## BaLaGaO4 in I4mm
MACE-MPA-0+D3(BJ) (machine-learned potential) results
VRH shear modulus G: 58.85 GPa
Young's modulus E in the Hill approximation: 153.7 GPa
elastic stiffness coefficient c<sub>11</sub>: 203.2 GPa
elastic stiffness coefficient c<sub>12</sub>: 88.28 GPa
elastic stiffness coefficient c<sub>13</sub>: 98.25 GPa
elastic stiffness coefficient c<sub>33</sub>: 211.5 GPa

## rocksalt tin monosulfide in Fm-3m, no. 225
DFT (PBEsol) results
VRH shear modulus G: 34.66 GPa
Young's modulus E in the Hill approximation: 87.62 GPa
elastic stiffness coefficient c<sub>11</sub>: 158.0 GPa
elastic stiffness coefficient c<sub>12</sub>: 13.86 GPa
elastic stiffness coefficient c<sub>44</sub>: 20.21 GPa
VRH Poisson's ratio: 0.264
observed: SnS (Pnma): shear modulus 23.1 GPa (at room temperature, from the speeds of sound, on a sintered polycrystal), Young's modulus 39.6 GPa (ultrasonic pulse echo), Poisson's ratio 0.251 (polycrystal, 97% dense, ultrasonic longitudinal and transverse speeds)

## TaW2CN2 in Amm2
PET-OMat-S (machine-learned potential) results
VRH shear modulus G: 198.5 GPa
Young's modulus E in the Hill approximation: 501.8 GPa
VRH Poisson's ratio: 0.264
polycrystalline longitudinal sound velocity: 6.368 km/s
speed of sound (shear waves, polycrystal): 3.605 km/s
Debye temperature derived from elastic moduli: 542.2 K

## trigonal BeHg<sub>2</sub>S<sub>2</sub>Se in P3m1, no. 156
MACE-MPA-0 (machine-learned potential) results
VRH shear modulus G: 13.86 GPa
Young's modulus E in the Hill approximation: 38.17 GPa
elastic stiffness coefficient c<sub>11</sub>: 61.75 GPa
elastic stiffness coefficient c<sub>12</sub>: 38.45 GPa
elastic stiffness coefficient c<sub>13</sub>: 39.25 GPa
elastic stiffness coefficient c<sub>33</sub>: 132.0 GPa

## CdS in F-43m, on the lattice of CdSe
DFT-LDA results
VRH shear modulus G: 20.62 GPa
Young's modulus E in the Hill approximation: 51.95 GPa
elastic stiffness coefficient c<sub>11</sub>: 53.68 GPa
elastic stiffness coefficient c<sub>12</sub>: 27.19 GPa
elastic stiffness coefficient c<sub>44</sub>: 27.75 GPa
observed: unstrained CdS (P63mc): Young's modulus 45 GPa; unstrained CdS (hexagonal, P63mc): shear modulus 15 GPa (293 K, polycrystal average from single-crystal data)

## hexagonal K<sub>3</sub>Mo<sub>2</sub>O<sub>7</sub>Cl in P6<sub>3</sub>/mmc, no. 194
DFT (PBEsol) results
VRH shear modulus G: 10.88 GPa
Young's modulus E in the Hill approximation: 28.90 GPa
elastic stiffness coefficient c<sub>11</sub>: 36.07 GPa
elastic stiffness coefficient c<sub>12</sub>: 18.76 GPa
elastic stiffness coefficient c<sub>13</sub>: 18.11 GPa

## InBi in F-43m
PET-OMat-S (machine-learned potential) results
VRH shear modulus G: 9.41 GPa
Young's modulus E in the Hill approximation: 25.53 GPa
energy relative to the P4/nmm phase: 11.50 meV atom⁻¹
VRH Poisson's ratio: 0.356
polycrystalline longitudinal sound velocity: 2.518 km/s
speed of sound (shear waves, polycrystal): 1.189 km/s

## B3 aluminum phosphide
GFN1-xTB (tight binding) results
VRH shear modulus G: 37.81 GPa
Young's modulus E in the Hill approximation: 95.88 GPa
elastic stiffness coefficient c<sub>11</sub>: 102.2 GPa
elastic stiffness coefficient c<sub>12</sub>: 52.27 GPa
elastic stiffness coefficient c<sub>44</sub>: 49.95 GPa
VRH Poisson's ratio: 0.268

## monoclinic AlIn<sub>5</sub>SbAs<sub>5</sub> in Pm, no. 6
MACE-MPA-0 (machine-learned potential) results
VRH shear modulus G: 20.91 GPa
Young's modulus E in the Hill approximation: 55.23 GPa
VRH Poisson's ratio: 0.321
empirically predicted hardness H<sub>V</sub>: 3.158 GPa
polycrystalline longitudinal sound velocity: 3.931 km/s
speed of sound (shear waves, polycrystal): 2.020 km/s

## cubic ZnPb in Pm-3m, no. 221
PET-OMAD-S (machine-learned potential) results
VRH shear modulus G: 4.70 GPa
Young's modulus E in the Hill approximation: 13.62 GPa
elastic stiffness coefficient c<sub>11</sub>: 50.89 GPa
elastic stiffness coefficient c<sub>12</sub>: 42.74 GPa
elastic stiffness coefficient c<sub>44</sub>: 5.17 GPa
VRH Poisson's ratio: 0.450

## rhombohedral Cr<sub>2</sub>AlSbSe<sub>6</sub> in R3, no. 146
MACE-MPA-0 (machine-learned potential) results
VRH shear modulus G: 24.02 GPa
Young's modulus E in the Hill approximation: 60.84 GPa
elastic stiffness coefficient c<sub>11</sub>: 82.43 GPa
elastic stiffness coefficient c<sub>12</sub>: 27.62 GPa
elastic stiffness coefficient c<sub>13</sub>: 24.51 GPa
elastic stiffness coefficient c<sub>33</sub>: 73.71 GPa

## tetragonal Fe<sub>3</sub>Co<sub>2</sub>Ni in P4/mmm, no. 123
MEAM (force field) results
VRH shear modulus G: 65.76 GPa
Young's modulus E in the Hill approximation: 177.9 GPa
elastic stiffness coefficient c<sub>11</sub>: 228.4 GPa
elastic stiffness coefficient c<sub>12</sub>: 187.8 GPa
elastic stiffness coefficient c<sub>13</sub>: 189.7 GPa
elastic stiffness coefficient c<sub>33</sub>: 222.2 GPa

## rhombohedral Li<sub>2</sub>VNbO<sub>6</sub> in R3, no. 146
PET-OMAD-S (machine-learned potential) results
VRH shear modulus G: 51.29 GPa
Young's modulus E in the Hill approximation: 132.6 GPa
elastic stiffness coefficient c<sub>11</sub>: 193.8 GPa
elastic stiffness coefficient c<sub>12</sub>: 56.66 GPa
elastic stiffness coefficient c<sub>13</sub>: 63.92 GPa
elastic stiffness coefficient c<sub>33</sub>: 205.0 GPa

## Pt2Pd2SiGe3 in Pm
MACE-MPA-0 (machine-learned potential) results
VRH shear modulus G: 46.68 GPa
Young's modulus E in the Hill approximation: 125.7 GPa

## rhombohedral Ge<sub>5</sub>Se<sub>2</sub>Te<sub>3</sub> in R-3m, no. 166
PET-OMat-S (machine-learned potential) results
VRH shear modulus G: 30.08 GPa
Young's modulus E in the Hill approximation: 74.08 GPa
elastic stiffness coefficient c<sub>11</sub>: 84.10 GPa
elastic stiffness coefficient c<sub>12</sub>: 21.63 GPa
elastic stiffness coefficient c<sub>13</sub>: 33.51 GPa
elastic stiffness coefficient c<sub>33</sub>: 68.35 GPa

## orthorhombic Co<sub>2</sub>PtPd in Pmmm, no. 47
SevenNet-0 (machine-learned potential) results
VRH shear modulus G: 63.44 GPa
Young's modulus E in the Hill approximation: 171.2 GPa
VRH Poisson's ratio: 0.350
polycrystalline longitudinal sound velocity: 4.609 km/s
speed of sound (shear waves, polycrystal): 2.216 km/s
Debye temperature derived from elastic moduli: 311.7 K

## SnGeO2 in P4/nmm
rVV10 results
VRH shear modulus G: 20.02 GPa
Young's modulus E in the Hill approximation: 51.97 GPa
elastic stiffness coefficient c<sub>11</sub>: 95.80 GPa
elastic stiffness coefficient c<sub>12</sub>: 92.90 GPa
elastic stiffness coefficient c<sub>13</sub>: 14.37 GPa

## orthorhombic Ru<sub>7</sub>Pt<sub>3</sub> in Amm2, no. 38
PET-MAD-S 1.6 (machine-learned potential) results
VRH shear modulus G: 127.3 GPa
Young's modulus E in the Hill approximation: 332.2 GPa

## cubic CsRbZrCl<sub>6</sub> in F-43m, no. 216
SevenNet-0 (machine-learned potential) results
VRH shear modulus G: 3.00 GPa
Young's modulus E in the Hill approximation: 8.12 GPa
elastic stiffness coefficient c<sub>11</sub>: 12.00 GPa
elastic stiffness coefficient c<sub>12</sub>: 7.64 GPa
elastic stiffness coefficient c<sub>44</sub>: 3.72 GPa
VRH Poisson's ratio: 0.351

## NaAlH4 in I-4m2
MACE-MPA-0 (machine-learned potential) results
VRH shear modulus G: 8.18 GPa
Young's modulus E in the Hill approximation: 22.29 GPa
elastic stiffness coefficient c<sub>11</sub>: 43.41 GPa
elastic stiffness coefficient c<sub>12</sub>: 23.70 GPa
elastic stiffness coefficient c<sub>13</sub>: 16.08 GPa
elastic stiffness coefficient c<sub>33</sub>: 43.88 GPa

## monoclinic YIn<sub>5</sub>N<sub>6</sub> in C2/m, no. 12
PET-OMat-S (machine-learned potential) results
VRH shear modulus G: 87.55 GPa
Young's modulus E in the Hill approximation: 223.2 GPa
VRH Poisson's ratio: 0.275
polycrystalline longitudinal sound velocity: 6.032 km/s
speed of sound (shear waves, polycrystal): 3.363 km/s
Debye temperature derived from elastic moduli: 469.9 K

## tetragonal AgCuAl<sub>4</sub> in P4/mmm, no. 123
SevenNet-l3i5 (machine-learned potential) results
VRH shear modulus G: 26.72 GPa
Young's modulus E in the Hill approximation: 72.53 GPa
elastic stiffness coefficient c<sub>11</sub>: 137.5 GPa
elastic stiffness coefficient c<sub>12</sub>: 59.04 GPa
elastic stiffness coefficient c<sub>13</sub>: 71.39 GPa
elastic stiffness coefficient c<sub>33</sub>: 94.24 GPa

## InGa3P3As in P3m1
GFN1-xTB (tight binding) results
VRH shear modulus G: 34.69 GPa
Young's modulus E in the Hill approximation: 89.15 GPa
elastic stiffness coefficient c<sub>11</sub>: 116.9 GPa
elastic stiffness coefficient c<sub>12</sub>: 47.64 GPa
elastic stiffness coefficient c<sub>13</sub>: 36.70 GPa
elastic stiffness coefficient c<sub>33</sub>: 147.8 GPa

## 2H-silicon carbide
DFT-LDA results
VRH shear modulus G: 189.6 GPa
Young's modulus E in the Hill approximation: 446.8 GPa
elastic stiffness coefficient c<sub>11</sub>: 520.4 GPa
elastic stiffness coefficient c<sub>12</sub>: 116.6 GPa
elastic stiffness coefficient c<sub>13</sub>: 61.18 GPa
observed: SiC (phase not stated): Young's modulus 400 GPa (fiber); SiC (α, P63mc): shear modulus 191 GPa (ceramic, extrapolated to zero porosity)

## zinc-blende SiGe in F-43m
DFT (PBE) results
VRH shear modulus G: 55.32 GPa
Young's modulus E in the Hill approximation: 133.1 GPa
energy relative to the Pmna phase: 12.16 meV atom⁻¹

## hexagonal La<sub>2</sub>Pb in P6<sub>3</sub>/mmc, no. 194
PET-OMat-S (machine-learned potential) results
VRH shear modulus G: 18.38 GPa
Young's modulus E in the Hill approximation: 48.51 GPa
elastic stiffness coefficient c<sub>11</sub>: 68.15 GPa
elastic stiffness coefficient c<sub>12</sub>: 43.87 GPa
elastic stiffness coefficient c<sub>13</sub>: 23.11 GPa
elastic stiffness coefficient c<sub>33</sub>: 87.34 GPa

## orthorhombic Al<sub>2</sub>SnO<sub>5</sub> in Pnma, no. 62
SevenNet-l3i5 (machine-learned potential) results
VRH shear modulus G: 55.45 GPa
Young's modulus E in the Hill approximation: 145.1 GPa

## rhombohedral PbSi<sub>5</sub>N<sub>8</sub> in R-3m, no. 166
MACE-MPA-0 (machine-learned potential) results
VRH shear modulus G: 164.8 GPa
Young's modulus E in the Hill approximation: 396.3 GPa
elastic stiffness coefficient c<sub>11</sub>: 505.8 GPa
elastic stiffness coefficient c<sub>12</sub>: 128.2 GPa
elastic stiffness coefficient c<sub>13</sub>: 88.91 GPa
elastic stiffness coefficient c<sub>33</sub>: 396.0 GPa

## vacancy-ordered double perovskite Cs2SnCl6 in Fm-3m
DFT-LDA results
VRH shear modulus G: 9.90 GPa
Young's modulus E in the Hill approximation: 25.37 GPa
elastic stiffness coefficient c<sub>11</sub>: 28.71 GPa
elastic stiffness coefficient c<sub>12</sub>: 14.67 GPa
elastic stiffness coefficient c<sub>44</sub>: 12.46 GPa

## Mg3RuC4 in Immm
MACE-MPA-0 (machine-learned potential) results
VRH shear modulus G: 53.62 GPa
Young's modulus E in the Hill approximation: 137.7 GPa

## tetragonal barium aluminum tantalate (Ba<sub>2</sub>AlTaO<sub>6</sub>) in P4/mmm, no. 123
SevenNet-l3i5+D3(BJ) (machine-learned potential) results
VRH shear modulus G: 101.8 GPa
Young's modulus E in the Hill approximation: 251.3 GPa
elastic stiffness coefficient c<sub>11</sub>: 305.6 GPa
elastic stiffness coefficient c<sub>12</sub>: 102.0 GPa
elastic stiffness coefficient c<sub>13</sub>: 103.2 GPa
elastic stiffness coefficient c<sub>33</sub>: 210.4 GPa

## WTaIr2Co4 in Amm2
PET-OMat-S (machine-learned potential) results
VRH shear modulus G: 143.4 GPa
Young's modulus E in the Hill approximation: 365.2 GPa
VRH Poisson's ratio: 0.273
polycrystalline longitudinal sound velocity: 5.401 km/s
speed of sound (shear waves, polycrystal): 3.019 km/s
Debye temperature derived from elastic moduli: 425.6 K